Simulation summary

Q: What does DFT-r2SCAN give for Co2FeNiZr8 (space group P422)?
A: The mass density is 7.210 g/cm³, the mean nearest-neighbour distance is 2.693 angstrom, the unit cell dimension a is 6.309 angstrom, the lattice constant c is 5.567 angstrom and the average Fe-site bond length (10 nearest neighbors) is 2.703 angstrom.

Q: What does HSEsol give for AgAl4 (space group R-3m) ([11-20] axis strained uniaxially by +1%)?
A: The theoretical energy band gap is 0.00 eV.

Q: What does optB86b-vdW give for Ru3Sb2 (space group P-3m1)?
A: The V/N is 17.9 A^3/atom.

Q: What does DFT-r2SCAN give for Al2As5BGa2 (space group R3m) (ε_biax = +1% in the (10-10) plane) (remark: without LO-TO splitting)?
A: The highest optical phonon frequency at Γ is 629 cm^-1.

Task: estimate the DFT-HSE06 result for cubic antiperovskite Ca3GeO (space group Pm-3m) ([001] axis strained uniaxially by +1.5%).
Answer: V/N 21.2 A^3/atom
As measured, unstrained Ca3GeO (Pm-3m) has a volume of 21.14 Å³/atom (diffraction).

Task: estimate the optB88-vdW result for AgAuMgY (space group I4/mmm).
Answer: E_f -0.57 eV per atom

Task: estimate the rVV10 result for I2NiSe6 (space group P-1).
Answer: V/N 28.4 A^3/atom

Task: estimate the DFT-r2SCAN result for LaNa2SbTe4 (space group P2/m).
Answer: V/N 33.5 A^3/atom

Q: What does DFT-PBEsol give for Ge2WZr (space group P-6m2) (keeping the WTiGe2 lattice)?
A: The basal-plane resistivity due to electron-phonon scattering at 300 K is 13.98 μΩ cm, the c-axis electron-phonon resistivity at 300 K is 30.95 μΩ cm, the e-ph coupling constant is 0.367 and the mean free path of electrons at 300 K is 8.594 nm.

Task: estimate the DFT-HSE06 result for AsCd2I (space group I-42d) (remark: without LO-TO splitting).
Answer: highest optical phonon frequency at Γ 245 cm^-1

Task: estimate the PET-MAD-S 1.6 (machine-learned potential) result for AgCl4Cs5 (space group I4/mmm) ([001] axis strained uniaxially by -1.6%).
Answer: V/N 43.7 A^3/atom

Q: What does GFN1-xTB (tight binding) give for ordered PbSe0.2Te0.8 (space group C2/m) (remark: without LO-TO splitting)?
A: The highest optical phonon frequency at Γ is 162 cm^-1.